Computed values

GdCu5 (P6/mmm), +1% uniaxial strain along [11-20] by SevenNet-0 (machine-learned potential) → volume 15 Å³/atom [lab value: unstrained GdCu5 (P6/mmm): volume 14.93 Å³/atom (diffraction)]
fluorite-type CoSi2 (Fm-3m), at 6 GPa by GGA-PBE → density of states within about 0.2 eV of the Fermi level 0.327 states/eV per atom, mean Fermi velocity 7.723 10⁵ m/s
MgO (Fm-3m) by DFT-LDA → volume 9 Å³/atom [lab value: volume 9.35 Å³/atom (300 K, diffraction)]
RuPBr (P-6m2) by DFT-LDA → magnetic moment 0.3 μB/atom
MgPbGe2N4 (Cm) by revTPSS (remark: doubtful) → hole mass (harmonic mean over directions) 0.712 m_e
β-TaNO, +1.5% uniaxial strain along [100] by PET-MAD-S 1.6 (machine-learned potential) → energy relative to the unstrained cell 2.556 meV/atom, uniaxial stress, positive in tension 5.135 GPa
tetragonal PbTiO3, +1.5% biaxial strain in the (001) plane by r²SCANh → theoretical smallest direct gap 3.019 eV
Mo3ReS5Se3 (Cm), -1.2% biaxial strain in the (100) plane by PBE+D3(BJ) → volume 18 Å³/atom
GeSiC2 (P3m1) by HSE → theoretical band gap 3.2 eV
CoNiCu2 (Pmm2) by EAM (force field) → volume 11 Å³/atom
MgCdZnO3 (magnesium cadmium zinc oxide) (Cm), +1.5% biaxial strain in the (001) plane by GGA-PBE → energy relative to the unstrained cell 2.399 meV/atom, mean in-plane stress, positive in tension 1.969 GPa
HfCoNi2Si4 (hafnium cobalt nickel silicide) (Pm) by MACE-MPA-0 (machine-learned potential) → formation energy -0.5 eV/atom
W3Mo5N8 (tungsten molybdenum nitride) (C2/m), +2% uniaxial strain along [001] by PET-OMat-S (machine-learned potential) → volume 10 Å³/atom
γ-InSe (R3m), +0.5% biaxial strain in the (0001) plane by PBE+D3(BJ) → energy relative to the unstrained cell 0.332 meV/atom, mean in-plane stress, positive in tension 0.373 GPa
Ca3BaO (calcium barium oxide) (Pm-3m) by SevenNet-0 (machine-learned potential) → shear modulus (Hill average) 8.78 GPa, Young's modulus (Hill average) 23.79 GPa, elastic constant C11 30.11 GPa, elastic constant C12 26.05 GPa, elastic constant C44 20.52 GPa
Mg2HgSeTe2 (I-4m2), +3.6% biaxial strain in the (001) plane by r²SCAN+SOC → volume 32 Å³/atom